DFT results

DFT (r2SCAN) run on TaNiGe (space group Pnma) finished: density = 12.37 g/cm³, energy above competing phases = -85 meV/atom, cohesive energy = 5.95 eV/atom, states at Fermi level = 0.45 per eV per atom
DFT (r2SCAN) run on Hf2Be3Ga (space group R-3m), without spin polarization finished: bulk modulus = 127 GPa
DFT (r2SCAN) run on LiCoNi2N (space group P4/mmm) finished: net moment = 0.5 μB per atom
DFT (r2SCAN) run on MgOsN2 (space group I-42d), without spin polarization finished: density = 8.06 g/cm³, cohesive energy = 4.94 eV/atom, states at Fermi level = 0.254 per eV per atom
DFT (r2SCAN) run on RbAuO2 (space group Cmcm) finished: density = 6.03 g/cm³, cohesive energy = 3.35 eV/atom [experiment: density = 6.2 g/cm³ (KCuO2 type, X-ray diffraction)]
r2SCAN+rVV10 run on strontium metavanadate (space group Cmc21), without spin polarization finished: calculated band gap = 2.9 eV
DFT (PBE) run on Ta4Ni5Si3 (space group Amm2) finished: density = 11.62 g/cm³, energy above competing phases = 51 meV/atom, cohesive energy = 6.39 eV/atom, states at Fermi level = 1.17 per eV per atom
DFT (PBE) run on tellurium (space group Cmcm) finished: calculated band gap = 0.0 eV [experiment: Te (P3121): band gap = 0.33 eV]
DFT (PBE) run on GdMg7 (space group R-3m) finished: density = 2.80 g/cm³, cohesive energy = 1.79 eV/atom, states at Fermi level = 0.47 per eV per atom
DFT (PBE) run on CsTlI4 (space group Cmcm) finished: volume = 60 Å³ per atom
DFT (r2SCAN) run on Cr2MoAsO8 (space group Immm) finished: volume = 10 Å³ per atom
r2SCAN+U run on Cs4NiO2Cl3 (space group P21/m) finished: calculated least direct gap = 1.96 eV
r2SCAN+U run on Li2CrF6 (space group P21/c) (remark: the magnetic order is undecided) finished: largest atomic moment = 1.64 μB, magnetisation = 0.25 T, lead of parallel spins over the best other order = 1 meV per magnetic atom
DFT (r2SCAN) run on Ba2NiTaO6 (space group R-3m) finished: energy of formation = -2.7 eV per atom
DFT (r2SCAN) run on LiLaRhO4 (space group I4/mcm) finished: volume = 13 Å³ per atom
DFT (PBE) run on europium iron arsenide (space group I4/mmm) finished: net moment = 1.4 μB per atom [experiment: EuFe2As2 (Fmmm): saturation moment per atom = 1.4 μB (in a saturating field, along c, 2 K, SQUID magnetometry)]
DFT (r2SCAN) run on KV2O5 (space group Cc) finished: largest atomic moment = 0.62 μB, magnetisation = 0.00 T, lead of parallel spins over the best other order = -2 meV per magnetic atom
DFT (PBE) run on spinel mercury chromium sulfide finished: net moment = 0.9 μB per atom [experiment: saturation moment per atom = 0.757 μB (spinel, 4 K)]
r2SCAN+rVV10 run on YNiIn2 (space group Cmcm) finished: net moment = 0.0 μB per atom
DFT (r2SCAN) run on CaPbF4 (space group P4/mmm) finished: energy of formation = -3.4 eV per atom
r2SCAN+U run on Mn3FeO4 (space group I222) finished: energy of formation = -1.8 eV per atom
r2SCAN+rVV10 run on KMo3Te3 (space group P63/m) finished: calculated band gap = 0.0 eV
DFT (r2SCAN) run on strontium metaphosphate (space group Cc) finished: energy of formation = -2.7 eV per atom [experiment: SrP2O6 (phase not stated): formation enthalpy = -587.5 kcal/mol (derived from vapour pressure data, Knudsen effusion)]
DFT (r2SCAN) run on K2NaCuH6 (space group I4/mmm) finished: energy of formation = -0.1 eV per atom
DFT (r2SCAN) run on NiZr4S8 (space group P3m1) (remark: the magnetic order is undecided) finished: largest atomic moment = 0.87 μB, magnetisation = 0.00 T, size of the spin polarisation at Fermi level = 0.0 %
DFT (PBE) run on D022 VNi3 (space group I4/mmm) finished: density = 8.39 g/cm³, energy above competing phases = -46 meV/atom, cohesive energy = 5.16 eV/atom, states at Fermi level = 0.63 per eV per atom
DFT (r2SCAN) run on RbCrS2 (space group R-3m) finished: energy of formation = -1.2 eV per atom
DFT (r2SCAN) run on Ta2Fe (space group I4/mcm), without spin polarization finished: bulk modulus = 233 GPa
DFT (r2SCAN) run on cesium hexafluorotantalate(V) (space group R-3) finished: energy of formation = -3.5 eV per atom
DFT (r2SCAN) run on SrPt4Ge4 (space group P42/nmc) finished: density = 11.29 g/cm³, energy above competing phases = 94 meV/atom, cohesive energy = 5.03 eV/atom, states at Fermi level = 0.42 per eV per atom
r2SCAN+U run on Cs3Co2O5 (space group Cm) (remark: the magnetic order is undecided) finished: largest atomic moment = 2.87 μB, magnetisation = 0.05 T, lead of parallel spins over the best other order = -290 meV per magnetic atom
DFT (r2SCAN) run on Sr4Cd3Si5 (space group P-6m2) finished: net moment = 0.0 μB per atom